[LDA] calcium stannate (CaSnO3) (R-3), Sc_Sn center, doped with 12.5% scandium: calculated widest gap near the Fermi level = 3.100 eV, calculated gap between filled and empty levels = 0.000 eV; vs lab value: undoped CaSnO3 (R-3): band gap 4.4 eV (powder, optical absorption)
[mBEEF] Ni2SiO4 (Fd-3m), Au substituting for Ni, 1 in 16: calculated widest gap near the Fermi level = 1.273 eV, calculated gap between filled and empty levels = 0.000 eV
[evGW0@PBEsol] CdZnSSe (P-4m2): calculated widest gap near the Fermi level = 1.766 eV, calculated gap between filled and empty levels = 1.766 eV; vs lab value: Cd0.5Zn0.5S0.5Se0.5 (wurtzite, P63mc): band gap 2.43 eV (film, 300 K, optical transmission)
[PBEsol] CdBiS2Cl (C2/m), neutral Bi vacancy, 30-atom cell (remark: doubtful: the moment doesn't fit the electron count, so bands are partly filled on this k-mesh): calculated widest gap near the Fermi level = 1.523 eV, calculated gap between filled and empty levels = 0.000 eV
[TM] KTaS5 (P21/c), V_K⁰ center (9-fold site), periodic cell with 56 atoms: calculated widest gap near the Fermi level = 1.626 eV, calculated gap between filled and empty levels = 0.000 eV
[LDA] 2H-silver aluminate, Sb_Al center, on 1 of 8 sublattice sites: calculated widest gap near the Fermi level = 0.448 eV, calculated gap between filled and empty levels = 0.000 eV; vs lab value: undoped AgAlO2 (Pna21): band gap 2.83 eV
[HSE06] CsZn4P3 (P4/mmm), Se_P center (8-fold site), on 1 of 12 sublattice sites: calculated widest gap near the Fermi level = 0.528 eV, calculated gap between filled and empty levels = 0.000 eV
[HSE06] sodium hexachloromolybdate(III) (Na3MoCl6) (P-31c), substitutional vanadium impurity at the Mo site, on 1 of 4 sublattice sites (remark: doubtful): calculated widest gap near the Fermi level = 2.009 eV
[HSE06] In8P5As3 (P3m1), Si_P center (site 5 of 5), on 1 of 15 sublattice sites (remark: doubtful): calculated widest gap near the Fermi level = 0.769 eV
[HISS] chalcopyrite ZnSiP2 (I-42d), Ti substituting for Si, 1 in 10: calculated widest gap near the Fermi level = 2.227 eV, calculated gap between filled and empty levels = 2.227 eV; vs lab value: undoped ZnSiP2 (I-42d): band gap 2.07 eV (experimental pseudodirect gap quoted from Landolt-Börnstein)
[HSE06+D3(BJ)] In4Ga4S3Se5 (P3m1): calculated widest gap near the Fermi level = 1.473 eV, calculated gap between filled and empty levels = 1.473 eV
[optB86b-vdW] Bi3SbSeTe5 (R3m), S_Se center, on 1 of 4 sublattice sites: calculated widest gap near the Fermi level = 0.413 eV, calculated gap between filled and empty levels = 0.413 eV
[HISS] Mo2S3Te, W_Mo center (next to 4 S and 2 Te) in a sheet, on 1 of 12 sublattice sites: calculated widest gap near the Fermi level = 1.933 eV, calculated gap between filled and empty levels = 1.933 eV
[evGW@r²SCAN] BaBr2 (P31m), Sr substituting for Ba (site 1 of 2), 1 in 9: calculated widest gap near the Fermi level = 6.414 eV, calculated gap between filled and empty levels = 6.414 eV
[HSE06] KICl2 (R-3m), Br substituting for I, 1 in 7: calculated widest gap near the Fermi level = 3.145 eV, calculated gap between filled and empty levels = 3.145 eV
[DD-r²SCANH] InGaWO6 (P-421m): calculated widest gap near the Fermi level = 3.581 eV, calculated gap between filled and empty levels = 3.581 eV